MnNb₂S₆ [#12], 2D sheet, 2 layers by r2SCAN+rVV10 (remark: not the ground state) => density of states within about 0.2 eV of the Fermi level 0.268 states/eV per atom, spin polarisation near the Fermi level -58.24 %, largest spin moment on one atom 3.234 μB
Ta5Co [Cmmm], (100) surface, 9.1 Å film by HSE06 => calculated band gap 0.00 eV
MnIr4Ga3 [I4/mmm], Fe substituting for Mn, 1 in 4 by PET-OMat-S (machine-learned potential) => substitution energy 0.64 eV
HfNiGe(110) surface [#216], 12.3 Å film by r2SCAN+rVV10 => surface energy 2.64 J/m2
SrMg₄Pd₂ [#136], neutral vacant magnesium site, 28-atom cell by SG4 => density of states within about 0.4 eV of the Fermi level 0.438 states/eV per atom
TiTa₅Nb₂ [#139], neutral tantalum on the niobium site, 32-atom cell by PBEsol => density of states within about 0.4 eV of the Fermi level 1.390 states/eV per atom
Zn₃Mo₂O₉ [#11], sulfur substituting for oxygen (site 5 of 7), 1 in 36 by AM05 (remark: doubtful: it includes the strain energy of another functional's geometry) => substitution energy 2.60 eV
chalcopyrite silver selenogallate [#122], tellurium substituting for selenium, 1 in 16 by r2SCAN => calculated widest gap near the Fermi level 0.822 eV, calculated gap between filled and empty levels 0.822 eV; vs measured: undoped AgGaSe2 (I-42d): band gap = 1.8 eV (powder, optical band gap)
B11 TiAg by r2SCAN+D3(BJ)-ATM => density of states within about 0.4 eV of the Fermi level 0.509 states/eV per atom
RbIF, (101) film, about 8 Å thick (on the ordered crystal's own axes), with K for the outermost Rb by optB88-vdW => electron affinity 2.96 eV
ordered Mg₀.₇₅Cd₁.₂₅Si [#215] by PBEsol => density of states within about 0.4 eV of the Fermi level 0.159 states/eV per atom, energy of mixing from Mg2Si and Cd2Si in the Fm-3m structure -26.05 meV/atom, shear modulus (Hill average) 32.09 GPa, Young's modulus (Hill average) 82.64 GPa, highest zone-centre vibration of the computed cell 291.8 cm⁻¹, Poisson's ratio (Hill average) 0.287
Pt₂Au₄GaSn₅ [#1], middle pair by r2SCAN => shortest distance between the two Ga atoms 4.062 Å